Simulation summary

formula; space group; case; theory; remark; result; experiment
CdBe4Au3; #146; point defect Zn_{Be} (13-fold site), Zn doping level: 12.5%; DFT-PBE; -; density of states N(E) averaged over approximately E_F ± 0.4 eV 0.217 states/eV per atom; -
InGa3As2Sb2; Fmm2; -; PET-MAD-S 1.6 (machine-learned potential); -; "G_H 31.21 GPa; Young's modulus (Voigt–Reuss–Hill average) 78.31 GPa; frequency of the highest optical mode at Γ in the computed cell 238.3 cm^-1; ΔE_mix vs. P-4m2 In2AsSb and P-4m2 Ga2AsSb 10.68 meV atom⁻¹; Poisson's ratio (Voigt–Reuss–Hill average) 0.254; Vickers hardness predicted by an empirical model 4.713 GPa"; -
B20 AlPt; P213; -; revPBE; doubtful; density of states N(E) averaged over approximately E_F ± 0.2 eV 0.172 states/eV per atom; -
ordered AlSb0.75As0.25; #215; -; HSE06@PBE; -; "computed max. energy gap near E_F 1.405 eV; computed ε(lowest unoccupied) − ε(highest occupied) 1.405 eV"; -
ordered HfS0.5Se1.5; #12; -; PBE+D3(BJ); -; computed minimum vertical band gap 0.393 eV; HfS0.5Se1.5 (alloy, P-3m1): band gap = 1.35 eV (300 K, optical absorption edge)
Sn2Si2GeC3; #42; -; MACE-MPA-0 (machine-learned potential); -; formation energy 0.39 eV/atom; -
Mg6CdZnO8; P4/mmm; neutral Zn-on-Mg antisite (site 2 of 3), 32-atom cell; PW91; -; "computed max. energy gap near E_F 1.211 eV; computed ε(lowest unoccupied) − ε(highest occupied) 1.211 eV"; -
Ta2NbCr3N6; #157; -; hybrid DFT (HSE06); -; computed band gap 0.00 eV; -